Computed values

When CsSnI3 (Pnma) is measured, the volume is 43.59 Å³/atom (300 K, diffraction). Calculations on cubic CsSnI₃ (Pm-3m, cubic) with MACE-MPA-0 (machine-learned potential) yield an atomic volume of 49.7 Å³/atom.
Calculations on alpha-Si₃N₄ (P31c, trigonal) ((0001) biaxial strain, ε∥ = -2.4%, ε⊥ = 0) with DFT-PBEsol yield a mean NN distance of 1.708 angstrom, a distance from silicon to the closest atom in its first coordination shell of 1.702 angstrom and a distance from Si to its farthest first-shell neighbor of 1.730 angstrom.
With rev-vdW-DF2, we obtain for ZrSn₂S₆ (C2/m, monoclinic) (-0.75% (001) biaxial strain) an atomic volume of 22.8 Å³/atom.
With DFT-PBE, we obtain for In₂AlAs₂Sb (I-4m2, tetragonal) a lattice parameter a of 4.371 angstrom, a c-axis lattice parameter of 18.51 angstrom, a volumetric mass density of 4.961 g/cc and a mean NN distance of 2.635 angstrom.
Calculations on Y6ScGaN8 (C2/m) with DFT-PBEsol (remark: doubtful: it includes the strain energy of another functional's geometry) yield an enthalpy of formation of -1.64 eV atom⁻¹.
In experiments on unstrained PbHfO3 (Pbam), the volume is 14.12 Å³/atom (diffraction). With PET-OMat-S (machine-learned potential), we obtain for PbHfO₃ (R3m, rhombohedral) (+2% (0001) biaxial strain) an atomic volume of 15.0 Å³/atom.
With GFN1-xTB (tight binding), we obtain for SnPbSi₁₄ (P-42m, tetragonal) a C44 of 44.75 GPa, a polycrystalline Poisson's ratio ν (Hill average) of 0.297, a polycrystalline P-wave velocity of 6.317 km s⁻¹, a polycrystalline transverse sound velocity of 3.392 km s⁻¹ and a Debye temperature from elastic constants of 393.8 K.
Calculations on In₆PAs₅ (P3m1, trigonal) with DFT-PBEsol yield an incompressibility of 57 GPa.
Experiment gives unstrained K6Si2O7 (P21/c) a volume of 17.05 Å³/atom (diffraction). With DFT-r2SCAN, we obtain for K₆Si₂O₇ (P2₁/c, monoclinic) (+2.4% [010] uniaxial strain) an atomic volume of 17.1 Å³/atom.
With DFT-PBEsol, we obtain for Ti₂CN (Pmm2, orthorhombic) (uniaxial [010] strain of +1.6%, laterally clamped) an average DOS within approximately ±0.2 eV of the Fermi level of 0.757 states/eV per atom, a mean Fermi velocity ⟨vF⟩ of 2.257 10⁵ m/s, an energy difference ΔE with respect to the unstrained lattice of 3.568 meV/atom and a uniaxial stress (tension positive) of 6.944 GPa.
Calculations on NaSn₃ (Pm-3m, cubic) (+1.2% [001] uniaxial strain) with DFT-PBE yield an average DOS within approximately ±0.2 eV of the Fermi level of 0.434 states/eV per atom.
Calculations on Ca2Cu2CrO5 (Cmmm) with PBE+U yield a net magnetic moment μ of 0.00 Bohr magnetons per atom.
Calculations on Pb₅C₄Ge (R3m, rhombohedral) with rev-vdW-DF2 yield an atomic volume of 21.4 Å³/atom.
With DFT-r2SCAN, we obtain for InAl₂PAs₂ (I-4m2, tetragonal) (at a pressure of 2 GPa) an atomic volume of 23.1 Å³/atom.
Calculations on RuRhCo₂ (Cm, monoclinic) (+1% (010) biaxial strain) with DFT-PBE yield an average DOS within approximately ±0.2 eV of the Fermi level of 1.321 states/eV per atom, a mean Fermi velocity ⟨vF⟩ of 2.699 10⁵ m/s, a spin polarisation near the Fermi level of -1.47 %, a max. atomic spin moment ms of 1.474 μB, an energy difference ΔE with respect to the unstrained lattice of 2.959 meV/atom and an average in-plane stress (tensile positive) of 4.019 GPa.
With DFT (LDA), we obtain for GeIn₂Te₄ (R-3m, rhombohedral) (remark: without LO-TO splitting) a highest phonon wavenumber at q = 0 (without LO–TO splitting) of 169 cm^-1.
With PBE+D3, we obtain for Al₃PAsSb (P3m1, trigonal) (remark: doubtful) an average electron effective mass of 0.34 m0.
Calculations on double perovskite Ba₂MgWO₆ (Fm-3m, cubic) with SCAN yield a computed electronic band gap of 3.29 eV.
Experimentally, YAlO3 (P63/mmc) has a volume of 12.34 Å³/atom (diffraction). With SevenNet-0 (machine-learned potential), we obtain for YAlO₃ (R-3c, rhombohedral) an atomic volume of 10.4 Å³/atom.
Measurements on SiC (phase not stated) find a bulk modulus of 211 GPa. Calculations on 2H-SiC (P63mc) with DFT (LDA) yield an incompressibility of 229 GPa.
Calculations on Sc4AlN5 (C2/m) with MACE-MPA-0 (machine-learned potential) yield an atomic volume of 10.9 Å³/atom.
With rev-vdW-DF2, we obtain for Pb3ZnO4 (Cm) a computed smallest valence-to-conduction band gap at the same k-point of 0.806 eV.
Calculations on SnZnO₂ (P4mm, tetragonal) (at a pressure of 4 GPa) with PBE+D3(BJ) yield a ΔV/V0 of -10.14 %.
With DFT-PBE, we obtain for Ta₃S₄ (P6₃/m, hexagonal) (remark: doubtful) an average DOS within approximately ±0.4 eV of the Fermi level of 0.354 states/eV per atom.
Calculations on SnGe₂Si₃N₈ (C2, monoclinic) (-1.6% (001) biaxial strain) with DFT-r2SCAN yield an energy difference ΔE with respect to the unstrained lattice of 8.665 meV/atom and an average in-plane stress (tensile positive) of -7.727 GPa.
Calculations on CsRbSnCl₆ (F-43m, cubic) with DFT-PBEsol yield an average electron effective mass of 0.51 m0.
Calculations on Cr2CN (P4/mmm) with SevenNet-l3i5 (machine-learned potential) (remark: not the ground state) yield an enthalpy of formation of -0.21 eV atom⁻¹.
With DFT-PBEsol, we obtain for Li₂Mg₂CS (P4mm, tetragonal) a volumetric mass density of 1.878 g/cc, a mean NN distance of 2.193 angstrom, a lattice parameter a of 3.991 angstrom, a c-axis lattice parameter of 5.918 angstrom and a mean radius of the first coordination shell around the lithium site of 2.848 angstrom.
Calculations on MoAlGe (P3₂12, trigonal) (+2.4% (0001) biaxial strain) with DFT-PBEsol yield a lattice parameter a of 4.919 angstrom, a c-axis lattice parameter of 6.597 angstrom, a volumetric mass density of 7.046 g/cc, a mean NN distance of 2.613 angstrom, a distance from germanium to the closest atom in its first coordination shell of 2.613 angstrom and a distance from Ge to its farthest first-shell neighbor of 2.850 angstrom.
With rev-vdW-DF2, we obtain for Mg4ZrSnO8 (P2/m) an average electron effective mass of 0.41 m0.
As measured, CuCl (F-43m) has a band gap of 3.4 eV (0 K). Calculations on zinc blende CuCl with revPBE yield a computed smallest valence-to-conduction band gap at the same k-point of 0.624 eV.
Calculations on ZrTiPd₂Sn₂ (P-4m2, tetragonal) (at a pressure of 6 GPa) with DFT-PBE yield an atomic volume of 20.0 Å³/atom.